| compound | space group | system | theory | remark | result | measured |
|---|---|---|---|---|---|---|
| triclinic Li$_{2}$BaSrB$_{6}$S$_{12}$ | P1 | - | PET-OMAD-S (machine-learned potential) | - | volume per atom 21 Å³ per atom | - |
| rhombohedral Hg$_{4}$ZnSe$_{5}$ | R3m | - | PET-OMAD-S (machine-learned potential) | - | single-crystal elastic constant C44 13.48 GPa; ν$_{H}$ 0.366; longitudinal wave velocity of the polycrystalline aggregate 3.074 km s⁻¹; polycrystalline transverse sound velocity 1.412 km s⁻¹; θ$_{D}$ from elastic constants 157.0 K | - |
| tetragonal Na$_{3}$In | I4/mmm | - | LDA | - | near-Fermi-level density of states (DOS, window half-width ≈ 0.2 eV) 0.549 states/eV per atom; average Fermi velocity 5.760 10⁵ m/s | - |
| (110)-oriented orthorhombic MgCd surface | Pmma | film thickness 5.5 Å | PBEsol | - | calculated bandgap energy 0.0 eV | - |
| rock-salt InN | Fm-3m | (001) surface, 4.6 Å film | PBEsol | - | vacuum work function 4.3 eV | - |
| orthorhombic NaLi$_{2}$N$_{3}$O$_{6}$ | Imm2 | - | PBE | - | formation energy from the elements -0.9 eV per atom | - |
| orthorhombic Ga$_{3}$Al$_{2}$AsSb$_{4}$ | Imm2 | - | PBEsol | doubtful: the gap is so narrow that the bands may be inverted | average electron effective mass 0.03 m0 | - |
| (100)-oriented monoclinic FeMoSi$_{2}$ surface | P2$_{1}$ | film thickness 9.3 Å | r2SCAN | - | near-Fermi-level density of states (DOS, window half-width ≈ 0.2 eV) 0.560 states/eV per atom; near-E$_{F}$ spin polarization -9.65 %; largest local spin magnetic moment μ$_{spin}$ 2.221 μ_B | - |
| SnGe3Si8 | P3m1 | neutral Ge vacancy (site 1 of 3), 36-atom cell, from the pure elements | PBE | doubtful | defect formation energy 3.1 eV | - |
| tetragonal CuAlSi$_{2}$N$_{4}$ | I$\bar{4}$ | Pb-on-Al substitution, 1 out of 4 | PBE | doubtful | total magnetic moment per cell 0.374 μ_B; largest local spin magnetic moment μ$_{spin}$ 0.066 μ_B | - |
| WSSe | R3m | sheet, 1 layer | PBE+D3(BJ) | doubtful | EA 3.2 eV | - |
| orthorhombic Hf$_{4}$Tl$_{2}$Sn | Cmmm | - | PBE | doubtful: it includes the strain energy of another functional's geometry | energy relative to the composition-weighted average of Hf$_{4}$Tl$_{3}$ and Hf$_{4}$Sn$_{3}$ in their P6/mmm forms -12.49 meV/atom | - |
| rhombohedral ScAlCTe | R3m | - | PBE | - | calculated bandgap energy 0.7 eV | - |
| (100)-oriented tetragonal HfO$_{2}$ surface | P4$_{2}$/nmc | film thickness 7.2 Å | PBE | - | EA 2.0 eV | HfO2 (phase not stated): electron affinity 2.7 eV |
| HfZrO4 | P21/m | (010) surface, 7.1 Å film | PBEsol | - | EA 2.3 eV | - |
| monoclinic BaN$_{2}$ | C2/c | - | optB88-vdW | - | volume per atom 18 Å³ per atom | volume 18.37 Å³/atom (295 K, diffraction) |
| eta2-AlCu | - | Zn-on-Cu substitution (site 2 of 3), 10% Zn substitution | r2SCAN | - | a-axis length 12.04 Å; lattice parameter b 4.075 Å; c-axis length 6.908 Å; average nearest-neighbor distance at the 11-coordinate dopant site 2.617 Å; ΔV/V (per-atom volumes) 1.372 % | - |
| tetragonal Hf$_{2}$ZrCN$_{2}$ | I4mm | - | PET-OMat-S (machine-learned potential) | - | lowest Γ-point phonon frequency excluding acoustic modes (imaginary reported as negative) 128.8 cm^-1 | - |
| (110)-oriented orthorhombic MnZnPd$_{2}$ surface | Pmmm | film thickness 9.0 Å | PBE | - | mean nearest-neighbour (NN) spacing 2.637 Å; slab thickness between the outermost nuclei 6.948 Å; shortest interatomic distance 2.606 Å | - |
| cubic Li$_{3}$SrGaTe$_{4}$ | P$\bar{4}$3m | Hg-on-Ga substitution, 1 out of 4 | PBE+U | - | largest local spin magnetic moment μ$_{spin}$ 0.058 μ_B | - |
| (100)-oriented orthorhombic NbMo surface | Cmmm | film thickness 12.8 Å | PW91 | - | near-Fermi-level density of states (DOS, window half-width ≈ 0.2 eV) 0.956 states/eV per atom | - |
| MnS | R-3m | neutral C interstitial, 28-atom cell, Mn-rich | LDA | doubtful: it includes the strain energy of another functional's geometry | defect formation energy 3.1 eV | - |
| tetragonal Ti$_{2}$PtAu | P4/mmm | - | WC | doubtful: it includes the strain energy of another functional's geometry | formation energy from the elements -0.7 eV per atom | - |
| RuCuAl4 | P4/mmm | (101) surface, 10.0 Å film | SevenNet-0 (machine-learned potential) | - | surface energy γ 1.1 J/m² | - |